| Formula | Symmetry | System | Method | Remark | Result | experiment |
|---|---|---|---|---|---|---|
| tetragonal PbCaTi2O6 | P4/mmm | - | HSE06 | - | calculated smallest direct gap 2.790 eV | - |
| rhombohedral AgCuNiSn | R3m | under 10 GPa pressure | MACE-MPA-0 (machine-learned potential) | - | atomic volume 14.5 Å^3/atom | - |
| monoclinic Na2H2OS | Pm | uniaxially strained by -0.8% along [001] | PET-OMAD-S (machine-learned potential) | - | atomic volume 14.1 Å^3/atom | - |
| monoclinic Mn3Fe3Ga2 | C2/m | - | PET-OMat-S (machine-learned potential) | - | wavenumber of the lowest-lying optical phonon at the Brillouin zone centre (negative if imaginary) 113.5 cm⁻¹ | - |
| hexagonal trititanium aluminide | P63/mmc | under +2.4% shear between [0001] and [1-100] | PET-MAD-S 1.6 (machine-learned potential) | - | wavenumber of the lowest-lying optical phonon at the Brillouin zone centre (negative if imaginary) 137.4 cm⁻¹ | - |
| rhombohedral ordered In0.5Al0.5GaO3 | R3 | uniaxially strained by +2% along [1-100] | PBE | - | cell parameter along the c axis 13.77 Å; density 5.918 g cm⁻³; nearest-neighbor distance averaged over all atoms 1.956 Å; shortest In–X distance (X in the first shell) 2.104 Å; maximum distance from In to its first-shell neighbors 2.321 Å | - |
| orthorhombic CoPdPt2Ni4 | Pmmm | - | SevenNet-l3i5 (machine-learned potential) | - | wavenumber of the lowest-lying optical phonon at the Brillouin zone centre (negative if imaginary) 80.72 cm⁻¹ | - |
| PtPd3Si4 | R3 | - | PBEsol | - | density of states N(E) averaged over approximately E_F ± 0.2 eV 0.365 states/eV per atom | - |
| rhombohedral ordered AlSe0.75S0.25 | R3m | - | PBE+D3(BJ) | - | atomic volume 23.7 Å^3/atom | - |
| orthorhombic ordered Cd0.5Zn0.5Se0.5S0.5 | Pmm2 | - | GW (G₀W₀@PBE) | - | calculated bandgap energy 1.62 eV | Cd0.5Zn0.5Se0.5S0.5 (wurtzite, P63mc): band gap 2.43 eV (film, 300 K, optical transmission) |
| trigonal ordered AuCl0.5I0.5 | P3m1 | - | PBEsol | doubtful | wavenumber of the lowest-lying optical phonon at the Brillouin zone centre (negative if imaginary) -57.82 cm⁻¹ | - |
| cubic NaPb2ReO6 | Fm-3m | - | SevenNet-l3i5 (machine-learned potential) | - | formation energy from the elements -1.39 eV per atom | - |
| Ni3TeO6 | R3 | - | PET-OMat-S (machine-learned potential) | - | atomic volume 10.7 Å^3/atom | volume 10.37 Å³/atom (292 K, diffraction) |
| MgZnSn2O6 | R3 | -2.4% biaxial strain in the (0001) plane | MACE-MPA-0 (machine-learned potential) | - | elastic strain energy 14.48 meV per atom; average in-plane stress (σ_xx + σ_yy)/2 (tensile > 0) -8.391 GPa | - |
| tetragonal WTiO4 | P-421m | biaxially strained by +4.5% in the (001) plane | CHGNet 0.3.0 (machine-learned potential) | doubtful: it relaxed to a cell whose proportions differ from the given one's by over 8% | elastic strain energy 17.27 meV per atom; average in-plane stress (σ_xx + σ_yy)/2 (tensile > 0) 6.935 GPa | - |
| trigonal GaB2N2P | P3m1 | - | r²SCAN | - | density 4.260 g cm⁻³; nearest-neighbor distance averaged over all atoms 1.757 Å; lattice parameter a 3.018 Å; cell parameter along the c axis 7.429 Å; mean distance between the gallium site and the 4 closest atoms 1.906 Å | - |